Calculated properties

Task: estimate the TASK result for ordered Mg0.25Cd0.75S0.5Te0.5 [P3m1, No. 156].
Answer: theoretical bandgap 1.4 eV

Q: What does r²SCAN give for alpha-SSn (+1.5% (001) biaxial strain)?
A: The energy relative to the unstrained structure is 1.245 meV atom⁻¹ and the ⟨σ∥⟩ (tension positive) is 0.514 GPa.

Task: estimate the r²SCAN result for AgAu [Pmmn, No. 59].
Answer: theoretical bandgap 0.0 eV

Task: estimate the PBEsol result for BaGa2Se4 [Cccm].
Answer: ΔHf -1.1 eV/atom

Q: What does r²SCAN give for MoNiPt2 [P4/mmm, No. 123]?
A: The volumetric mass density is 15.84 g/cc, the mean nearest-neighbor separation is 2.720 angstrom, the lattice parameter a is 3.846 angstrom, the lattice constant c is 3.861 angstrom and the ⟨d⟩ from the Pt site to its 12 NNs is 2.723 angstrom.

Task: estimate the HSE06 result for Cl5In2K3 [I4/mmm, No. 139].
Answer: theoretical smallest direct gap 2.646 eV

Task: estimate the MACE-MPA-0 (machine-learned potential) result for Hg2MgS3 [Immm, No. 71] (remark: without LO-TO splitting).
Answer: highest-frequency Γ mode without LO–TO splitting 231 cm-1

Q: What does vdW-DF3-opt2 give for wurtzite CdO [P63mc] (+4.5% biaxial strain in the (10-10) plane, other dimensions held)?
A: The lowest q = 0 optical phonon frequency ν_opt (minus sign if imaginary) is 58.72 cm-1.

Task: estimate the PBEsol result for ordered Ga0.6Al0.4P0.4Sb0.6 [R3m, No. 160].
Answer: lowest q = 0 optical phonon frequency ν_opt (minus sign if imaginary) 35.64 cm-1, mean phonon thermal conductivity κph at a temperature of 300 K 14.68 W m-1 K-1, κ_lat ⊥ c at 300 K 17.43 W m-1 K-1 and κl,avg (300 K, no isotope scattering) 14.92 W m-1 K-1

Q: What does M05-2X give for ordered In0.2Al0.8P [R3m, No. 160] (+0.5% (0001) biaxial strain)?
A: The theoretical bandgap is 3.9 eV.

Experimentally, AsB (F-43m) has a volume of 13.63 Å³/atom (diffraction).
Task: estimate the PET-OMAD-S+D3(BJ) (machine-learned potential) result for cubic AsB.
Answer: cell volume per atom 13 Å³/atom

Task: estimate the AM05 result for Al5In2Sb7 [I-4m2, No. 119].
Answer: theoretical smallest direct gap 0.807 eV